Calculated properties

Sc-Pt-Cd-Al compound ScPtCdAl in F-43m / LDA / atomic volume 17 A^3/atom
γ-In2S3 in P-3m1, +2% biaxial strain in the (0001) plane / HSE06@PBE / theoretical electronic band gap 1.2 eV [experiment: In2S3 (γ, P-3m1): optical gap 1.44 eV (300 K, Sb-doped, absorption)]
lanthanum zinc titanium oxide La2ZnTiO6 in R-3, biaxial ε_∥ = -2%, (0001) plane / PBEsol / a-axis lattice constant 5.493 Å / c lattice constant 13.57 Å / density ρ 6.839 g cm⁻³ / mean distance to the closest neighbouring atom 2.027 Å / shortest Zn–neighbor distance in the first coordination shell 2.045 Å / distance from zinc to the furthest atom in its first coordination sphere 2.045 Å
zirconium molybdenum carbide Zr3MoC4 in C2/m, +4.5% [001] uniaxial strain / MACE-MPA-0 (machine-learned potential) / atomic volume 13 A^3/atom
NiSi2 in Fm-3m, at 4 GPa / PBEsol / atomic volume 13 A^3/atom [experiment: NiSi2 (Fm-3m) at ambient pressure: volume 13.17 Å³/atom (diffraction)]
ZnPbSSe in Pmm2 / PBEsol / a-axis lattice constant 4.081 Å / lattice constant b 5.491 Å / c lattice constant 4.450 Å / density ρ 6.388 g cm⁻³ / mean distance to the closest neighbouring atom 2.555 Å
titanium tungsten carbide Ti5WC3 in Cm / PBEsol / a-axis lattice constant 15.71 Å / lattice constant b 3.056 Å / c lattice constant 4.977 Å / density ρ 6.701 g cm⁻³ / mean distance to the closest neighbouring atom 2.076 Å / lattice parameter β (conventional cell) 107.7 degrees
sodium magnesium arsenide NaMgAs in P4/nmm, biaxial ε_∥ = -1.2%, (001) plane / PBE / minimum optical phonon frequency ω_min at the Γ point (imaginary modes negative) 91.69 cm-1
hexagonal diamond (C) / PET-OMat-S (machine-learned potential) / bulk modulus B_0 426 GPa [experiment: C (diamond, Fd-3m): bulk modulus 442 GPa (isothermal)]
LiOH in P4/nmm, biaxial ε_∥ = +2%, (001) plane / rev-vdW-DF2 / theoretical electronic band gap 4.0 eV
HfVN2 in P4/mmm / r²SCAN (remark: doubtful) / net spin moment 0.5 μB per atom
potassium bismuth hafnium oxide KBiHf2O6 in Pmm2, +3% [010] uniaxial strain / SCAN / electron effective mass 1.20 m_0
iron nickel boride FeNiB2 in P2_1/m, +1.5% [100] uniaxial strain, lateral dimensions fixed / PBEsol (remark: doubtful: the average over energy may be far from the value at the Fermi level itself, and can even change the other way) / electronic density of states near the Fermi level (within about 0.2 eV) 0.402 states/eV per atom
ZnCdO2 in P4/mmm / PBEsol / density ρ 7.577 g cm⁻³ / mean distance to the closest neighbouring atom 2.253 Å / a-axis lattice constant 3.194 Å / c lattice constant 4.507 Å / average distance from the Zn site to its 6 nearest neighbors 2.257 Å
PdCo2NiO4 in P2/m, -2.25% biaxial strain in the (100) plane, other dimensions held / PBE / theoretical electronic band gap 0.0 eV
Sc-Ta-Mn compound ScTaMn4 in P-6m2, biaxial ε_∥ = +0.8%, (0001) plane / PBE / electronic density of states near the Fermi level (within about 0.4 eV) 1.288 states/eV per atom
HoOs2Sn2 in I4/mmm / r²SCAN / atomic volume 22 A^3/atom
tungsten molybdenum telluride WMo3Te8 in Pmm2 / rev-vdW-DF2 (remark: doubtful) / hole effective mass (harmonic mean over directions) 1.535 m_0
zirconium hafnium oxide ZrHf3O8 in Pmmm / MACE-MPA-0 (machine-learned potential) / formation energy from the elements -3.7 eV atom⁻¹
Ga6TeSe2S3, sheet, -1.6% uniaxial strain along a shortest lattice vector / r²SCAN / hole effective mass (harmonic mean over directions) 0.266 m_0 / strain-induced change in total energy 1.975 meV per atom / in-plane uniaxial stress (+ tensile, − compressive) -1.250 N/m
potassium gallium oxide KGaO2 in Fd-3m, pressure: 5 GPa / WC / atomic volume 18 A^3/atom [experiment: KGaO2 (Pbca) at ambient pressure: volume 15.07 Å³/atom (diffraction)]
Ga4TeSe3 in P3m1, biaxial ε_∥ = -2%, (0001) plane / PET-MAD-S 1.6+D3(BJ) (machine-learned potential) / strain-induced change in total energy 7.405 meV per atom / mean in-plane stress σ_∥ (positive = tensile) -2.380 GPa
ScInSTe2, two-dimensional crystal, -1% equibiaxial in-plane strain / PET-OMat-S (machine-learned potential) / strain-induced change in total energy 1.468 meV per atom / average in-plane stress (tensile positive) -0.824 N/m
4H-Ge / PBE / atomic volume 24 A^3/atom [experiment: Ge (Fd-3m): volume 22.63 Å³/atom (298 K, diffraction)]
Cd3S2Se in P3m1, pressure: 3 GPa / vdW-DF / theoretical electronic band gap 0.8 eV
lanthanum yttrium aluminum oxide LaYAl2O6 in I-42m, (001) plane strained biaxially by +2.4%, remaining dimensions unchanged / PBEsol / theoretical electronic band gap 3.7 eV
Ge3N4 in I-43d / r²SCAN / density ρ 5.755 g cm⁻³ / mean distance to the closest neighbouring atom 1.847 Å / a-axis lattice constant 6.812 Å / average distance from the Ge site to its 4 nearest neighbors 1.847 Å [experiment: Ge3N4 (hexagonal): density 5.25 g/cm³ (powder, 298 K)]
Ga2Sb2SeS2Te3, two-dimensional crystal / PBE (remark: doubtful) / total density of states (TDOS) at E_F 0.414 states/eV per atom
indium gallium selenide InGaSe2 in P6_3mc, (0001) plane strained biaxially by -1.5%, remaining dimensions unchanged / PBE+D3(BJ) (remark: without LO-TO splitting) / highest phonon wavenumber at q = 0 (without LO–TO splitting) 277 cm-1
Mo3NbC2N2 in P3m1, +1.6% [11-20] uniaxial strain, lateral dimensions fixed / LDA / theoretical electronic band gap 0.0 eV
hafnium oxide HfO2 in P-3m1, [11-20]–[0001] shear strain: +3.6% / PBE+D3(BJ) / minimum optical phonon frequency ω_min at the Γ point (imaginary modes negative) 279.1 cm-1 / ⟨ε_∞⟩ 4.033 / long-wavelength refractive index n_∞ averaged over polarisation directions 2.008 [experiment: unstrained HfO2 (phase not stated): electronic permittivity 4 (from refractive index squared), refractive index 2.122 (at 589 nm)]
Ge7Si in P3m1 / r²SCAN / theoretical electronic band gap 0.4 eV